DFT results

| formula | space group | case | theory | remark | result | observed |
|---|---|---|---|---|---|---|
| MnHfPTe2 | - | sheet | PBE | - | mean distance to the nearest neighbour 2.633 Å; height between the outermost atoms 6.477 Å; lattice constant a 3.712 Å; lattice constant b 6.485 Å; mean distance from the Mn site to its 6 nearest neighbours 2.658 Å | - |
| Al2TeSe | P63mc | - | rev-vdW-DF2 | - | volume 28.2 Å³/atom | - |
| antiperovskite Sr3SnO | - | - | PBEsol | - | longitudinal speed of sound in a polycrystal 4.493 km/s; transverse speed of sound in a polycrystal 2.792 km/s; elastic Debye temperature 307.1 K | - |
| 2H-SiC | P63mc | - | PBEsol | - | elastic Debye temperature 1140 K | SiC (3C, F-43m): Debye temperature 1200 K |
| Ni5Au2 | C2/m | (001) biaxial strain, ε = -1% | EAM (force field) | - | volume 12.5 Å³/atom | - |
| Sn2CdSeTe2 | P3m1 | using the Sn2GeSeTe2 cell parameters | PBEsol | - | shear modulus (Hill average) 21.03 GPa; Young's modulus (Hill average) 55.87 GPa; elastic constant C11 83.62 GPa; elastic constant C12 36.17 GPa; elastic constant C13 44.05 GPa; elastic constant C33 72.52 GPa | - |
| FePtNi2 | Pmmm | (001) biaxial strain, ε = +2.4% | AM05 | - | density of states within about 0.2 eV of the Fermi level 1.155 states/eV per atom; mean Fermi velocity 2.509 10⁵ m/s; spin polarisation near the Fermi level -60.97 %; largest spin moment on one atom 2.859 μB | - |
| Ti2S3Se | P3m1 | - | GFN1-xTB (tight binding) | doubtful: it relaxed to a cell whose proportions differ from the given one's by over 8%; without LO-TO splitting | highest zone-center phonon 344 cm-1 | - |
| hcp Sc | - | - | PBE | - | Drude plasma energy (mean over directions) 3.764 eV; Drude plasma energy (in the basal plane) 3.077 eV; Drude plasma energy (along c) 4.854 eV; resistivity times mean free path, ρλ (mean over directions) 9.026 10⁻¹⁶ Ω m²; resistivity times mean free path, ρλ (in the basal plane) 14.19 10⁻¹⁶ Ω m²; resistivity times mean free path, ρλ (along c) 5.226 10⁻¹⁶ Ω m² | - |
| SnGeO2 | P4/nmm | +4.5% biaxial strain in the (001) plane | LDA | - | energy relative to the unstrained cell 37.90 meV/atom; mean in-plane stress, positive in tension 8.543 GPa | - |
| ilmenite-type LiNbO3 | - | - | SevenNet-l3i5 (machine-learned potential) | - | volume 11.7 Å³/atom | volume 11.26 Å³/atom (diffraction) |
| GeSi5N8 | F-43m | - | PBEsol | - | volume 8.5 Å³/atom | - |
| Sr3Ti2SnO9 | P4/mmm | - | rigid-ion Morse (force field) | - | volume 12.5 Å³/atom | - |
| InCuS | Cmme | - | PBE | - | density of states at the Fermi level 0.153 states/eV per atom | - |
| Y2GeO5 | C2/c | (001) biaxial strain, ε = +1.6% | PBE | - | electron effective mass 0.46 m_e | - |
| ZnAl2O4 spinel | Fd-3m | (001) biaxial strain, ε = -1.2% | r²SCAN | - | volume 9.3 Å³/atom | unstrained ZnAl2O4 (Fd-3m): volume 9.46 Å³/atom (diffraction) |
| GeSn5N8 | I-4 | - | PBE | - | elastic constant C33 132.0 GPa; elastic constant C44 76.09 GPa; Poisson's ratio (Hill average) 0.279; Vickers hardness (empirical estimate) 7.013 GPa | - |
| hexagonal Pd2Si | - | - | PBEsol | - | lowest optical phonon at the zone centre (negative if imaginary) 49.20 cm⁻¹ | - |
| GeSiO4 | Cmmm | uniaxial strain ε = -2% along [001] | PBE+D3(BJ) | - | energy relative to the unstrained cell 5.693 meV/atom; uniaxial stress, positive in tension -10.41 GPa | - |
| In3GaTe4 | - | sheet | HSE06@PBE | - | calculated smallest direct gap 2.174 eV | - |
| MgGeN2 | P3m1 | - | PBEsol+D3(BJ) | - | formation energy -0.66 eV/atom | - |
| CoTe2 | - | ultrathin sheet | PBEsol | - | lowest optical phonon at the zone centre (negative if imaginary) 112.7 cm⁻¹ | - |
| VReS4 | - | ultrathin sheet, +2% equibiaxial in-plane strain | LDA (VWN) | - | hole mass (harmonic mean over directions) 1.912 m_e | - |
| Cu2InGaO4 | P-3m1 | - | MACE-MPA-0 (machine-learned potential) | - | bulk modulus 129 GPa | - |
| InAlS3 | P63/mmc | - | PBE+D3(BJ) | - | bulk modulus 84 GPa | - |
| AlSbP2Br2 | P2/m | at 1 GPa | LAK | - | density of states within about 0.2 eV of the Fermi level 0.196 states/eV per atom | - |
| GaAlNP | P3m1 | - | PBEsol | without LO-TO splitting | highest zone-center phonon 673 cm-1 | - |
| Fe2PtNi | Pmmm | +1.6% biaxial (010) strain at constant perpendicular cell length | PBEsol | doubtful | energy relative to the unstrained cell 9.076 meV/atom | - |
| La4AgCoO8 | Cmmm | - | PBE+U | - | magnetic moment 0.00 μB/atom | - |
| Sn3Si5Ge8 | Pmm2 | - | PET-MAD-S 1.6 (machine-learned potential) | - | lowest optical phonon at the zone centre (negative if imaginary) 46.18 cm⁻¹ | - |
| W3MoSe8 | Pmm2 | +2.4% uniaxial strain along [010] | GFN1-xTB (tight binding) | - | calculated band gap 1.37 eV | - |
| C11b WSi2 | - | uniaxial strain ε = -3% along [100] | LAK | - | density of states within about 0.2 eV of the Fermi level 0.077 states/eV per atom; energy relative to the unstrained cell 16.33 meV/atom; uniaxial stress, positive in tension -13.18 GPa | - |